{"formula": "SrBiFeNbO6", "sg": "R3", "case": "(0001)-plane biaxial strain: -1.5%", "xc": "DFT (r2SCAN)", "volume [Å³/atom]": 12.9}
{"formula": "MgZr3C", "sg": "Pm-3m", "xc": "SCAN", "volume [Å³/atom]": 19.3}
{"formula": "monoclinic Ba2BiTaO6", "xc": "DFT-PBEsol", "volume [Å³/atom]": 15.5}
{"formula": "ordered Mg0.75Zn0.25O", "sg": "Pmmm", "case": "(100)-plane biaxial strain: -1%", "xc": "DFT (LDA)", "volume [Å³/atom]": 9.1}
{"formula": "Rb2LiAuH6", "sg": "I4/mmm", "case": "+1% strain applied along the [100] axis", "xc": "DFT (r2SCAN)", "volume [Å³/atom]": 16.0}
{"formula": "Rb2TeSeS4", "sg": "P1", "case": "+1.2% uniaxial strain along [001]", "xc": "r2SCAN+D3(BJ)-ATM", "volume [Å³/atom]": 30.9}
{"formula": "Ti2InN", "sg": "P63/mmc", "case": "-0.8% uniaxial strain along [1-100]", "xc": "DFT (r2SCAN)", "volume [Å³/atom]": 14.3}
{"formula": "CuH", "sg": "Fm-3m", "xc": "AM05", "volume [Å³/atom]": 7.0, "observed": "CuH (P63mc): volume 8.36 Å³/atom (diffraction)"}
{"formula": "MgPb4Se5", "sg": "R-3m", "xc": "MACE-MPA-0 (machine-learned potential)", "volume [Å³/atom]": 28.3}
{"formula": "PtAg3", "sg": "P63/mmc", "case": "started as P63/mmc", "xc": "EAM (force field)", "volume [Å³/atom]": 17.5}
{"formula": "Tl2PdF3Br", "sg": "Amm2", "xc": "DFT (r2SCAN)", "volume [Å³/atom]": 21.9}
{"formula": "Ge2ZrF8", "sg": "C2/m", "case": "-0.5% uniaxial strain along [010]", "xc": "rev-vdW-DF2", "volume [Å³/atom]": 15.7}
{"formula": "AlB2N2As", "sg": "Imm2", "xc": "DFT-PBEsol", "volume [Å³/atom]": 9.9}
{"formula": "Ba4Pt", "sg": "Pm-3m", "case": "(001)-plane biaxial strain: -0.75%", "xc": "DFT (r2SCAN)", "volume [Å³/atom]": 51.3}
{"formula": "PbLa2O4", "sg": "Fd-3m", "xc": "MACE-MPA-0 (machine-learned potential)", "volume [Å³/atom]": 19.9}
{"formula": "A15 V3Pt", "sg": "Pm-3n", "case": "(001)-plane biaxial strain: +1%", "xc": "DFT-PBEsol", "volume [Å³/atom]": 13.6, "observed": "unstrained V3Pt (Pm-3n): volume 13.89 Å³/atom (diffraction)"}